Computed values

## InGa$_2$P$_3$ [Cmc2$_1$], (1 1 0) slab, 3.9 Å film
PBEsol+D3 results
E$_{vac}$ − E$_{VBM}$: 5.6 eV

## Ca3LaSi8 [P-4m2], neutral Si vacancy (site 1 of 4), 24-atom cell
PBE results
N(E) within ~0.4 eV of E$_F$: 0.322 states/eV per atom

## W$_3$MoS$_3$Se$_5$ [P3m1]
PBE results
calculated widest DOS gap near the Fermi level E$_F$: 0.487 eV
calculated ε(lowest unoccupied) − ε(highest occupied): 0.487 eV

## zinc blende CdTe [F$\bar{4}$3m], (1 1 0) slab, 11.7 Å film
LAK results
E$_{vac}$ − E$_{VBM}$: 5.5 eV
lab value: ionisation energy = 5.8 eV ((110) face)

## PtNiGeSi [P2$_1$/m]
PBEsol results
N(E) within ~0.2 eV of E$_F$: 0.371 states/eV per atom

## Ga2AsBi [R3m]
LDA results
lattice parameter a: 4.189 Å
c-axis lattice parameter: 20.70 Å
volumetric mass density: 6.703 g/cm3
average distance from each atom to its closest neighbor: 2.503 Å
shortest interatomic distance: 2.426 Å

## Cd$_3$SeTe$_2$ [Imm2], (1 0 0) slab, 4.5 Å film
WC results
remark: doubtful: it includes the strain energy of another functional's geometry
γ$_{surf}$: 0.3 J m-2

## Sn$_4$S$_5$Se$_3$ [R3m]
MACE-MPA-0 (machine-learned potential) results
ΔH$_f$: -0.4 eV atom⁻¹

## HfTi$_3$O$_8$ [P2], Va$_{Ti}^{0}$ defect (site 1 of 3), 24-atom cell
HSE06 results
calculated widest DOS gap near the Fermi level E$_F$: 1.918 eV
calculated ε(lowest unoccupied) − ε(highest occupied): 0.757 eV
total spin magnetic moment of the cell: 2.001 Bohr magnetons
maximum site-projected spin moment: 0.710 Bohr magnetons

## HfZr2Ti3N6 [C2/m]
SevenNet-0 (machine-learned potential) results
remark: without LO-TO splitting
maximum zone-center phonon frequency (no LO-TO splitting): 558 cm-1

## B2 KCl [Pm$\bar{3}$m]
PBE+D4 results
remark: doubtful: it includes the strain energy of another functional's geometry
ΔH$_f$: -2.0 eV atom⁻¹
lab value: KCl (NaCl type, Fm-3m): formation enthalpy = -104.4 kcal/mol (298 K)

## InGaNAs [P3m1], Cu$_{i}^{0}$ defect, 36-atom cell, from the pure elements
PBEsol results
energy of formation: 1.6 eV

## In$_2$PSb [R3m]
SevenNet-l3i5 (machine-learned potential) results
remark: without LO-TO splitting
maximum zone-center phonon frequency (no LO-TO splitting): 296 cm-1

## Hg$_2$ZnSeTe$_2$ [Imm2]
LDA results
ΔH$_f$: -0.2 eV atom⁻¹

## In$_2$Al$_2$GaAs$_5$ [C2]
PBEsol results
volumetric mass density: 4.874 g/cm3
average distance from each atom to its closest neighbor: 2.491 Å
lattice parameter a: 13.01 Å
cell length b: 5.838 Å
c-axis lattice parameter: 9.200 Å
β (conventional cell): 134.8 degrees

## WSiC$_2$ [P6$_3$mc], (10$\bar{1}$0) slab, 13.4 Å film
PET-MAD-S 1.6 (machine-learned potential) results
γ$_{surf}$: 2.0 J m-2